When a neutral Li vacancy (6-fold site) in Li4RuH6 in R-3c (44-atom cell) is calculated with HSE06, the calculated widest gap near the Fermi level is 2.015 eV, the calculated gap between filled and empty levels is 0.646 eV, the net spin moment of the cell is 1 μB and the largest spin moment on one atom is 0.287 μB.
When Se-site Sb (site 4 of 4) in BeZn3Se4 in R3m (substituted fraction x = 1/16) is calculated with HSEsol (remark: doubtful: the run may have ended in a false, metastable or unconverged electronic or spin state), the calculated widest gap near the Fermi level is 1.589 eV, the net spin moment of the cell is 0.000 μB and the largest spin moment on one atom is 0.000 μB.
When a neutral P vacancy defect (site 2 of 5) in AlB5P5As in Pm (24-atom host supercell) is calculated with r2SCAN (remark: doubtful: the cell, or its vacuum, may be too small for this result), the calculated widest gap near the Fermi level is 0.351 eV.
We ran HSE06 on Fe-site Pb in Cs4KLiFe2F12 in R-3m (substituted fraction x = 1/4) (remark: doubtful) and found that its calculated widest gap near the Fermi level is 2.046 eV.
We ran r2SCAN on Sr-site K in Sr2H3NO6 in P-62m (substituted fraction x = 1/4) and found that its calculated widest gap near the Fermi level is 3.461 eV and its calculated gap between filled and empty levels is 0.000 eV.
When Ru substituting for Nb in Nb2O5 in P-1 (1 in 8) is calculated with HSE06, the calculated widest gap near the Fermi level is 2.324 eV, the calculated gap between filled and empty levels is 2.324 eV, the net spin moment of the cell is 3 μB and the largest spin moment on one atom is 1.464 μB. Experiment gives undoped Nb2O5 (phase not stated) a band gap of 3.48 eV.
When a neutral Se antisite on the S site (site 4 of 5) in CdZn5S5Se in Cm (36-atom host supercell) is calculated with HSE06, the calculated widest gap near the Fermi level is 2.523 eV and the calculated gap between filled and empty levels is 2.523 eV.
We ran HSE06 on InMn2GaO6 in R3 (remark: doubtful) and found that its calculated widest gap near the Fermi level is 1.436 eV.
When a neutral Ga antisite on the Sb site (site 1 of 4) in GaAl5Sb6 in Pmm2 (48-atom host supercell) is calculated with HSE06, the calculated widest gap near the Fermi level is 1.169 eV and the calculated gap between filled and empty levels is 0.000 eV.
When Te-site S (site 1 of 4) in MgCd4SeTe4 in Cm (substituted fraction x = 1/12) is calculated with HSE06, the calculated widest gap near the Fermi level is 1.733 eV and the calculated gap between filled and empty levels is 1.733 eV.
We ran HSE06 on LiGaMn2O6 in R3 and found that its calculated widest gap near the Fermi level is 2.289 eV, its calculated gap between filled and empty levels is 2.289 eV and its largest spin moment on one atom is 3.001 μB.
We ran SCAN0 on BaCaAs2 in P-6m2 and found that its calculated widest gap near the Fermi level is 1.389 eV and its calculated gap between filled and empty levels is 1.389 eV.
We ran r2SCAN+rVV10 on Al2SiS in I-42d and found that its calculated widest gap near the Fermi level is 1.370 eV and its calculated gap between filled and empty levels is 1.370 eV.
We ran HSE06 on Cs2LiBi in Cmcm and found that its calculated widest gap near the Fermi level is 1.059 eV and its calculated gap between filled and empty levels is 1.059 eV.
When a neutral Br vacancy defect in BaCaBiBr in R-3m (32-atom host supercell) is calculated with HSE06, the calculated widest gap near the Fermi level is 1.913 eV and the calculated gap between filled and empty levels is 0.000 eV.
When a neutral Se-on-S antisite in Pb2CdSSe2 in Imm2 (30-atom cell) is calculated with AK13, the calculated widest gap near the Fermi level is 1.029 eV and the calculated gap between filled and empty levels is 1.029 eV.
We ran HSE06 on an atomically thin sheet of InSb2S4F and found that its calculated widest gap near the Fermi level is 2.539 eV and its calculated gap between filled and empty levels is 2.539 eV.
We ran HSE06 on Li-site Zn in potassium lithium sulphate in P31c (substituted fraction x = 1/6) and found that its calculated widest gap near the Fermi level is 3.344 eV, its calculated gap between filled and empty levels is 2.042 eV, its net spin moment of the cell is 1 μB and its largest spin moment on one atom is 0.184 μB.
When a neutral Se vacancy (site 2 of 3) in Ba2Se3S in P1 (36-atom cell) is calculated with r2SCAN, the calculated widest gap near the Fermi level is 1.336 eV and the calculated gap between filled and empty levels is 1.336 eV.
We ran DD-RSH-CAM on Cs-site K in Cs2CdPb in Cmcm (6.25% K doping) (remark: doubtful: the k-mesh, or the interpolation on it, may be too coarse) and found that its calculated widest gap near the Fermi level is 0.645 eV and its calculated gap between filled and empty levels is 0.645 eV.
We ran LDA on Ge-site Ni in hexagonal germanium(IV) oxide (16.7% Ni doping) (remark: doubtful) and found that its calculated widest gap near the Fermi level is 1.345 eV. Experiment gives undoped GeO2 (hexagonal, quartz type, P3121) a band gap of 6.6 eV.
When F-site Br (site 1 of 2) in silver fluoborate in Cmcm (substituted fraction x = 1/24) is calculated with DD-r2SCANH, the calculated widest gap near the Fermi level is 7.453 eV and the calculated gap between filled and empty levels is 7.453 eV.
We ran TASK on RaCd2As2 in P-3m1 and found that its calculated widest gap near the Fermi level is 1.088 eV and its calculated gap between filled and empty levels is 1.088 eV.
We ran M06 on a neutral Te-on-Se antisite (site 1 of 2) in MoSeTe in P-3m1 (36-atom cell) and found that its calculated widest gap near the Fermi level is 1.611 eV and its calculated gap between filled and empty levels is 1.611 eV.
When In3Al2Sb5 in I-4m2 is calculated with r2SCAN, the calculated widest gap near the Fermi level is 0.692 eV and the calculated gap between filled and empty levels is 0.692 eV.
We ran HSE06 on Zn substituting for In in InGa2AlP4 in Pm (1 in 4) and found that its calculated widest gap near the Fermi level is 1.949 eV and its calculated gap between filled and empty levels is 0.000 eV.
We ran r2SCAN on a neutral S vacancy (site 2 of 3) in Ba2Bi2S5 in C2/m (36-atom cell) and found that its calculated widest gap near the Fermi level is 0.871 eV and its calculated gap between filled and empty levels is 0.871 eV.
We ran evGW0@r2SCAN on Sr-site vanadium in strontium hafnium oxide in Pnma (substituted fraction x = 1/8) and found that its calculated widest gap near the Fermi level is 3.287 eV and its calculated gap between filled and empty levels is 3.287 eV. In experiments on SrHfO3 (Pnma), the band gap is 6.1 eV (film, spectroscopic ellipsometry).
We ran HSE06 on silver bismuth tungstate in C2/m and found that its calculated widest gap near the Fermi level is 3.908 eV and its calculated gap between filled and empty levels is 3.908 eV.
When a neutral H interstitial in SnSiO4 in Cmmm (24-atom cell) is calculated with r2SCAN+D3(BJ), the calculated widest gap near the Fermi level is 2.987 eV and the calculated gap between filled and empty levels is 0.000 eV.
When cotunnite-type calcium dihydride is calculated with HSE06@PBE, the calculated widest gap near the Fermi level is 4.134 eV and the calculated gap between filled and empty levels is 4.134 eV.
We ran B1WC on Sb-site Bi in CsKAgSb in P2_1/m (substituted fraction x = 1/8) and found that its calculated widest gap near the Fermi level is 1.767 eV and its calculated gap between filled and empty levels is 1.767 eV.